- Ti2MoCo6Ni3 [R3m, #160]: SevenNet-l3i5 (machine-learned potential) VRH shear modulus G 59.10 GPa, Young's modulus (Voigt–Reuss–Hill average) 160.8 GPa, second-order elastic constant C11 272.3 GPa, second-order elastic constant C12 158.0 GPa, second-order elastic constant C13 136.2 GPa, second-order elastic constant C33 318.2 GPa
- MgCd3SeTe3 [P3m1, #156]: PET-OMat-S (machine-learned potential) bulk modulus K 36 GPa
- Ti2ZrC [P63/mmc, #194], using the Ti2AlC cell parameters: PET-OMat-S (machine-learned potential) VRH shear modulus G 54.57 GPa, Young's modulus (Voigt–Reuss–Hill average) 148.6 GPa, second-order elastic constant C11 250.1 GPa, second-order elastic constant C12 147.7 GPa, second-order elastic constant C13 130.5 GPa, second-order elastic constant C33 296.6 GPa
- C3H12GaN [R3m, #160], P = 8 GPa: vdW-DF3-opt1 (remark: doubtful) electron effective mass m* 1.53 mₑ
- Ni3InSn3 [Cm, #8]: PBEsol mean density of states in a window of roughly ±0.2 eV centred on E_F 0.483 states/eV per atom
- AuCuO [P21/m, #11], -1% isotropic strain within the (100) plane: HSEsol calculated E_gap 1.42 eV
- CrAu2 [I4/mmm, #139], -1.2% strain applied along the [001] axis: r2SCAN+rVV10 mean density of states in a window of roughly ±0.4 eV centred on E_F 0.514 states/eV per atom, largest on-site spin moment 3.765 μ_B, M_orb for the most magnetic atomic species -0.040 μ_B, strain-induced change in total energy 1.288 meV/atom, uniaxial tensile stress (negative in compression) -2.056 GPa
- Ba2Si3O8 [P21, #4], +0.75% isotropic strain within the (001) plane: r2SCAN+D3(BJ)-ATM average volume per atom 15.7 Å^3/atom [measured: unstrained Ba2Si3O8 (P21): volume 15.67 Å³/atom (diffraction)]
- TiAg2Al4 [R-3m]: r2SCAN mean density of states in a window of roughly ±0.2 eV centred on E_F 0.358 states/eV per atom
- Ga4AlBAs6 [P3m1, #156]: r2SCAN average volume per atom 21.3 Å^3/atom
- Cu2NiSn [R3m, #160], P = 10 GPa: MS1 mean density of states in a window of roughly ±0.2 eV centred on E_F 0.387 states/eV per atom
- Ga3AlBSb5 [R3m], +2% biaxial strain in the (0001) plane: LDA mean density of states in a window of roughly ±0.2 eV centred on E_F 0.047 states/eV per atom
- TaNbPt [Fmmm, #69], using the TaNbNi cell parameters: PBEsol mean density of states in a window of roughly ±0.2 eV centred on E_F 0.800 states/eV per atom
- BaZn2Bi2 [I4/mmm, #139], under uniaxial strain of +1.5% in the [110] direction, other dimensions fixed: WC calculated E_gap 0.00 eV
- Zr2CoNiSi2 [C2/m, #12], -1.5% strain applied along the [100] axis: OFR2 mean density of states in a window of roughly ±0.2 eV centred on E_F 0.565 states/eV per atom
- 4H-ZnS: r2SCAN absorption edge at α = 10 μm⁻¹ 4.179 eV, R at 589 nm 18.14 %, RI at 589 nm 2.484, k (589 nm) 0.000, RI at 193 nm 2.970, k (193 nm) 1.936 [measured: ZnS (phase not stated): refractive index 2.356 (Ag-activated)]